| Formula | Symmetry | Method | Result | lab value |
|---|---|---|---|---|
| PtCuAl$_2$ | Fm-3m, #225 | linear response in r2SCAN | λ$_e$-ph 0.39 | - |
| NaZnNi$_3$O$_5$ | P-1, #2 | DFT (r2SCAN) | average volume per atom 9.6 Å³/atom | - |
| ZnTlP | P63/mmc | r2SCAN+rVV10 | net spin moment 0.00 Bohr magnetons per atom | - |
| Zr$_4$PdZn | I422, #97 | DFT (r2SCAN) | width of the hyperbolic energy window 0.00 eV; C*$_{ab}$ 4; CIELAB L* 81; color coordinate a* 1; CIELAB b* 4; plasma energy (minimum over polarisation directions) 2.84 eV | - |
| RbH (rubidium hydride) | Cmcm, #63 | a calculation of effective masses (r2SCAN on HSE06's structure, without spin-orbit coupling) | minimum eigenvalue of the hole effective-mass tensor 0.93 m0; hole effective mass in the heaviest direction 6.87 m0; separation ΔE between the top valence band and the next lower band at the hole band edge 0.52 eV; minimum energy separation to the next conduction band for states near the CBM 0.00 eV; smallest energy separation to the next band among states near the valence band maximum 0.35 eV | - |
| Cs$_2$PbBi$_2$Te$_5$ | R3m, #160 | r2SCAN+rVV10 | static ε$_r$ 36.5 | - |
| Sb$_2$OS$_2$ (antimony oxysulfide) | P2$_1$/m, #11 | hybrid DFT (HSE06) | theoretical minimum direct band gap 0.65 eV | - |
| ZnAl2GeP4 | Pmn21 | r2SCAN+rVV10 | ΔE$_f$ -0.49 eV atom⁻¹ | - |
| Ga$_3$O$_3$(PO$_4$) | R3m, #160 | DFT (r2SCAN) | average volume per atom 11.1 Å³/atom | volume 10.98 Å³/atom (293 K, diffraction) |
| K3SnS3 | C2/m | hybrid DFT (HSE06) | theoretical minimum direct band gap 3.19 eV | - |
| LiBeP | P4/nmm, #129 | DFT (r2SCAN) | Fröhlich coupling constant for electrons 0.64; electron Fröhlich polaron binding energy E$_{pol}$ 34.5 meV; Fröhlich coupling constant for holes 0.79; Fröhlich polaron binding energy for holes 42.9 meV; average LO phonon energy 54 meV; electronic dielectric constant used for the polaron calculation 7.49 | - |
| KTlWO$_4$ | Pnma, #62 | r2SCAN+rVV10 | calculated density 6.36 g/cm^3; energy above the lowest-energy combination of other phases -5 meV atom⁻¹; cohesive energy (E$_{coh}$) 5.37 eV atom⁻¹ | - |
| Lu$_2$SnC | P6$_3$/mmc, #194 | a learned potential, quasi-harmonic to first order, on a structure that the potential relaxed and DFT didn't | average linear thermal expansion coefficient at 300 K (machine-learning potential) 9.0 10⁻⁶/K; linear thermal expansivity α averaged over 300–1000 K with a machine-learned force field 9.5 10⁻⁶/K; MLIP-predicted mode-averaged Gruneisen parameter at T = 300 K 1.37; MLIP-predicted isochoric thermal pressure coefficient at 300 K 2.50 MPa/K; α$_a$(300 K) from a machine-learned interatomic potential 10.0 10⁻⁶/K; linear thermal expansivity parallel to b at T = 300 K (machine-learned force field) 10.0 10⁻⁶/K | - |
| KTaSeF4 | Cc | r2SCAN+rVV10 | net spin moment 0.00 Bohr magnetons per atom | - |
| ScTaO$_3$F$_2$ | Pc, #7 | DFT (r2SCAN) | net spin moment 0.00 Bohr magnetons per atom | - |
| Tl2SnF6 | Fm-3m | DFT (r2SCAN) | net spin moment 0.00 Bohr magnetons per atom | - |